Calculated properties

* rhombohedral KLaS₂ (R3̄m), Mg_La center, in the growth environment that most promotes this defect: r2SCAN+rVV10 with HSE06 band edges formation energy in the +3 charge state with the Fermi level at the valence band maximum -0.69 eV, formation energy in the +2 charge state with the Fermi level at the valence band maximum 0.12 eV, formation energy in the +1 charge state with the Fermi level at the valence band maximum 0.60 eV, formation energy in the 0 charge state with the Fermi level at the valence band maximum 1.52 eV, formation energy in the -1 charge state with the Fermi level at the valence band maximum 2.52 eV
* Sc₁.₈Y₀.₂Si₂O₇ (C2/m), randomly mixed alloy: r²SCAN (remark: The cell didn't keep the structure that is given, since the atoms of one kind of site moved 0.09 Å together, so its values are those of a distorted form) volume 11.6 Å^3/atom
* cubic FeSe₂ (Pa3̄), As_Se center, in the growth environment that most promotes this defect: r2SCAN with HSE06 band edges formation energy in the 0 charge state with the Fermi level at the valence band maximum 0.83 eV, formation energy in the -1 charge state with the Fermi level at the valence band maximum 2.31 eV
* (010) orthorhombic Sr₂ZnHfS₅ surface (Cmc2₁), terminated by half a layer of S, with Zn, S, Sr, Sr, S, S and Hf beneath: r²SCAN occupied surface-state level above the bulk VBM 1.18 eV, isotropic part of the surface stress tensor (positive for tension) 0.6 N/m
* Sr6YSc(BO3)6 (R-3): r²SCAN volume 12.6 Å^3/atom [experiment: volume 12.62 Å³/atom (diffraction)]
* (102) monoclinic SmCuS₂ surface (P2₁/c), Cu-terminated, with Sm beneath, from the bulk band edges: HSE06 (remark: 4f levels left out) E_vac − E_CBM 3.11 eV
* Ta2NiS6 (C2/m): r2SCAN+rVV10 shortest Ni–S bond length 2.18 Å, shortest Ta–S bond length 2.47 Å
* Zn₀.₃₇₅Mg₀.₆₂₅Se (P6₃mc), randomly mixed alloy: r2SCAN+rVV10 formation energy -1.21 eV per atom
* Na2PdO2 (Immm), N on O's site, in the growth that favours it most: r2SCAN with HSE06 band edges formation energy in the +1 charge state with the Fermi level at the valence band maximum 1.75 eV, formation energy in the 0 charge state with the Fermi level at the valence band maximum 2.30 eV, formation energy in the -1 charge state with the Fermi level at the valence band maximum 4.38 eV
* (101̄0) hexagonal SrInSn surface (P6₃/mmc), terminated by 0.5 Sr (out of 2 Sr), with In (out of InSn), Sn (out of InSn), 1.5 Sr (out of 2 Sr) and InSn beneath: r²SCAN WF 3.21 eV
* (011̄) triclinic CaFe₂(P₂O₇)₂ surface (P1̄), O-terminated, with O and O beneath, from the bulk band edges: r2SCAN+U valence band maximum below the vacuum level 7.84 eV
* Sr6Ge5N2 (Pmmn), (011) surface, ending in Sr over Ge: r²SCAN WF 3.12 eV
* (101) tetragonal double perovskite Sr₂ZnWO₆ surface, terminated by half a layer of Zn, with O beneath, from the bulk band edges: HSE06 E_vac − E_CBM 1.39 eV
* monoclinic Hg₂ZnTe₃ (Cc), N_Te center, 4a site at x = 0.12, y = 0.43, z = 0.36, growth conditions giving the lowest defect formation energy: r2SCAN+rVV10 with HSE06 band edges formation energy in the +1 charge state with the Fermi level at the valence band maximum 4.49 eV, formation energy in the 0 charge state with the Fermi level at the valence band maximum 3.73 eV, formation energy in the -1 charge state with the Fermi level at the valence band maximum 3.74 eV
* Ca2GeO4 (Pnma), (010) surface, ending in half a plane of Ca over O, from the bulk band edges: r²SCAN E_vac − E_CBM 1.59 eV
* (011̄1) trigonal Sr₃HfTi₂O₉ surface (P3̄m1), Sr₃O₃-terminated, with HfTi₂O₆ beneath, from the bulk band edges: r²SCAN valence band maximum below the vacuum level 4.10 eV
* (010) orthorhombic BaRh₂Ge₄S₆ surface (Pbca), terminated by half a layer of Ba, with S beneath, from the bulk band edges: HSE06 valence band maximum below the vacuum level 2.62 eV
* cubic In₂O₃, Zr_In center, 24d site (0.28, 0, 0.25), growth conditions most favorable to the defect: r2SCAN with HSE06 band edges (remark: Its formation energy is below zero at every Fermi level, so either the crystal takes up this defect in bulk, or a competing phase that would limit it isn't listed) formation energy in the +1 charge state with the Fermi level at the valence band maximum -2.82 eV, formation energy in the 0 charge state with the Fermi level at the valence band maximum -0.25 eV
* monoclinic C₆H₅Cu₂N₅ (P2₁/c), O_N center, at (0.29, 0.06, 0.78) on a 4e lattice site: r2SCAN+rVV10 with HSE06 band edges (remark: further charges may be stable) ZPL for capture of a valence-band hole (initial charge state 0) 2.00 eV, relaxation energy for hole capture in charge state 0 0.27 eV, mean phonon energy Eph for capture of a hole by the 0 charge state 102 meV, classical barrier for nonradiative hole capture in charge state 0 2.75 eV, Eem (radiative h⁺ capture, initial charge 0) 1.73 eV, FWHM at 300 K of the luminescence from hole capture by a centre of charge 0 0.40 eV
* tetragonal WSi₂, Si vacancy migration, path: the easiest that leads in all three directions: r2SCAN on a learned potential's paths migration barrier Em for 3D percolation 1.33 eV
* GaAl3N4 (Pm), Si on Al's site, site 1b at 1.0 0.5 0.5, in the growth that favours it most: r2SCAN with HSE06 band edges formation energy in the +1 charge state with the Fermi level at the valence band maximum -2.70 eV, formation energy in the 0 charge state with the Fermi level at the valence band maximum 2.18 eV
* zinc-blende GaAs (F-43m), Be on Ga's site next to O on As's site: r²SCAN (remark: the host may rearrange around Be_Ga–O_As(-2); the host may rearrange around O_As(-1)) pairing energy (Be_Ga[−] + O_As[−] ⇌ (Be_Ga–O_As)[2−], positive means attraction) 0.23 eV
* beta-HgS (F-43m), S on Hg's site, in the growth that favours it most: r2SCAN+rVV10 with HSE06 band edges (remark: further charges may be stable) formation energy with the Fermi level at midgap 1.12 eV
* (100) zinc-blende MnSe surface (F4̄3m), terminated by half a layer of Mn, with Se beneath, from the bulk band edges: r²SCAN E_vac − E_CBM 5.07 eV